Computed values

| Compound | Space group | Case | Theory | Remark | Result | expt. |
|---|---|---|---|---|---|---|
| tetragonal potassium hexachlorostannate | - | ε_[001] = +1.5%, uniaxial | rSCAN | - | mean electron effective mass 0.65 m_e | - |
| SbI3 (antimony triiodide) | P63, No. 173 | ε_[11-20] = -3.6%, uniaxial | r2SCAN+D3(BJ) | - | mean electron effective mass 0.47 m_e | - |
| 4H-zinc sulfide | P63mc, No. 186 | - | PBEsol | - | energy relative to the R3m (form 1) structure -0.19 meV/atom | - |
| CaHg2Sb2 | I4/mmm, No. 139 | external pressure of 8 GPa | PBEsol | doubtful | lattice constant a 4.085 Å; lattice constant c 14.46 Å; density 9.423 g/cm³; mean distance to the nearest neighbour 2.941 Å; shortest distance from Ca to its first shell of neighbours 3.221 Å; longest distance from Ca to its first shell of neighbours 3.221 Å | - |
| Li2SrTa2S7 | I4/mmm, No. 139 | external pressure of 8 GPa | LDA | doubtful: the average over energy may be far from the value at the Fermi level itself, and can even change the other way | density of states within about 0.4 eV of the Fermi level 0.160 states/eV per atom | - |
| Li3Bi | P63/mmc | - | PBE | - | volume 21.1 Å³/atom | - |
| TaTiMoP3 | P3m1 | - | r2SCAN | - | computed band gap 0.00 eV | - |
| SnSi4C5 | P3m1, No. 156 | - | PET-MAD-S 1.6 (machine-learned potential) | - | shear modulus (Hill average) 149.2 GPa; Young's modulus (Hill average) 356.9 GPa; elastic constant C11 418.3 GPa; elastic constant C12 102.4 GPa; elastic constant C13 58.60 GPa; elastic constant C33 484.1 GPa | - |
| LaTiFe4Si4 | C2/m, No. 12 | ε_[010] = +3%, uniaxial | PBE | - | density of states within about 0.2 eV of the Fermi level 0.869 states/eV per atom; energy relative to the unstrained cell 5.580 meV/atom; uniaxial stress, positive in tension 4.532 GPa | - |
| CrFe3O6 | R3, No. 146 | (0001) in-plane biaxial strain of +2%, no out-of-plane cell relaxation | PBE | doubtful | energy relative to the unstrained cell 10.65 meV/atom | - |
| Ni4FeRu3 | R-3m, No. 166 | - | CHGNet 0.3.0 (machine-learned potential) | - | volume 12.1 Å³/atom | - |
| SnGe3 | Cm, No. 8 | applied [001]–[100] shear of +1.5% | PBEsol | - | computed band gap 0.00 eV | - |
| WMoO6 | - | 2D sheet, biaxial in-plane strain ε = +2.4% | LDA | - | hole mass (harmonic mean over directions) 1.255 m_e | - |
| AuLaSSe | Amm2, No. 38 | external pressure of 1 GPa | LDA | - | density of states within about 0.2 eV of the Fermi level 0.209 states/eV per atom; mean Fermi velocity 9.146 10⁵ m/s | - |
| ZrCl3 (zirconium trichloride) | P63/mcm, No. 193 | - | rev-vdW-DF2 | doubtful: the k-points may have missed a band edge, or a crossing of bands | density of states within about 0.2 eV of the Fermi level 0.262 states/eV per atom | - |
| MoSSe | - | 2D sheet | PBE+rVV10L | doubtful | electron affinity 3.67 eV | - |
| Pb2Si3Ge5 | I-4m2, No. 119 | - | PET-MAD-S 1.6 (machine-learned potential) | - | elastic constant C44 38.46 GPa; Poisson's ratio (Hill average) 0.281; longitudinal speed of sound in a polycrystal 4.266 km/s; transverse speed of sound in a polycrystal 2.356 km/s; elastic Debye temperature 266.5 K | - |
| In3Sb2As | I-4m2 | - | PBE | - | volume 34.1 Å³/atom | - |
| CdSnO2 | P4mm, No. 99 | - | LDA | - | computed smallest direct gap 1.063 eV | - |
| Ga4P2AsSb | R3m | - | MACE-MPA-0+D3(BJ) (machine-learned potential) | - | volume 22.8 Å³/atom | - |
| P2Se5 (phosphorus pentaselenide) | Fdd2, No. 43 | (100)-plane biaxial strain: -2.4% | PBE+rVV10L | - | hole mass (harmonic mean over directions) 0.758 m_e | - |
| Ruddlesden-Popper Sr2ZrO4 | I4/mmm | - | HSE06@PBE | - | computed smallest direct gap 5.317 eV | - |
| HfZrNbN3 | P3m1 | - | PBE | - | lowest optical phonon at the zone centre (negative if imaginary) 77.00 cm⁻¹ | - |
| Ba2Sb2O5 | P21/c | +1% biaxial strain in the (001) plane | PBE | - | energy relative to the unstrained cell 1.245 meV/atom; mean in-plane stress, positive in tension 1.224 GPa | - |
| CdMg5Te6 | C2, No. 5 | - | LDA | - | mean distance from the Mg site to its first shell of neighbours 2.910 Å | - |
| h-boron nitride | P63/mmc, No. 194 | - | PW91 | doubtful: it includes the strain energy of another functional's geometry | formation energy -1.28 eV/atom | formation enthalpy = -59.97 kcal/mol (hexagonal, 298 K, fluorine combustion calorimetry) |
| Y2ScInN4 | I4/mmm, No. 139 | - | PBE | without LO-TO splitting | highest zone-center phonon frequency 502 cm-1 | - |
| YTi4Cu3O12 | Im-3, No. 204 | ε_[111] = +0.8%, uniaxial | PBEsol | - | net magnetic moment 0.00 μB/atom | - |
| Ga4TeSeS2 | P3m1 | +0.5% biaxial strain in the (0001) plane | HSE06@PBE | - | computed band gap 0.95 eV | - |
| cubic lutetium dihydride | - | - | r2SCAN | - | volume 10.4 Å³/atom | volume = 10.62 Å³/atom (diffraction) |
| Y2Sc2Al3N7 | R-3m | +5.4% shear strain between [1-100] and [0001] | PBE | - | energy relative to the unstrained cell 12.29 meV/atom; shear stress 6.540 GPa | - |
| MgZnO2 | P4/mmm, No. 123 | - | LDA | - | mean electron effective mass 0.25 m_e | - |